Simulation summary

As measured, unstrained Hf3N4 (I-43d) has a volume of 10.75 Å³/atom (diffraction). Within vdW-DF2, Hf3N4 (C2/m) (-0.75% biaxial strain in the (001) plane) is found to have a cell volume per atom of 14 Å³/atom.

Within HSE06 hybrid DFT, Ba1 Mn2 Sb2 (I4/mmm) (+3% uniaxial deformation along [100]) (remark: not the ground state; doubtful) is found to have a cell volume per atom of 30 Å³/atom.

Within r2SCAN meta-GGA, ordered Si0.5Ge0.5 (C2/m) is found to have a cell volume per atom of 21 Å³/atom.

Within DFT (PBEsol), B4 Ga3 P7 (I-4m2) (-3% biaxial strain parallel to (100)) is found to have a cell volume per atom of 14 Å³/atom.

Within HSE06 hybrid DFT, Nb2 Ru1 Ti2 (R-3m) is found to have a cell volume per atom of 16 Å³/atom.

Within mBEEF, NbWRu6Si4 (I4/mmm) (-0.5% uniaxial strain along [001]) is found to have a cell volume per atom of 13 Å³/atom.

In experiments on GaN (P63mc), the volume is 11.52 Å³/atom (diffraction). Within AM05, rock-salt gallium mononitride (Fm-3m) is found to have a cell volume per atom of 9 Å³/atom.

In the lab, As1 Cu3 S4 (Pmn21) shows a volume of 18.27 Å³/atom (diffraction). As1 Cu3 S4 (P-43m) was studied in DFT-LDA, where its cell volume per atom equals 18 Å³/atom.

Within DFT-LDA, MgCdSe2 (Cm) is found to have a cell volume per atom of 26 Å³/atom.

PbCdSn2Se4 (P2/m) (+0.8% biaxial strain in the (001) plane) was studied in BEEF-vdW, where its cell volume per atom equals 28 Å³/atom.

Ag1 Al1 Zr2 (P4/mmm) (+0.5% uniaxial deformation along [110]) was studied in HSE06 hybrid DFT, where its cell volume per atom equals 19 Å³/atom.

Within r2SCAN+D3(BJ)+SOC, Lu2S2Te (P-3m1) is found to have a cell volume per atom of 25 Å³/atom.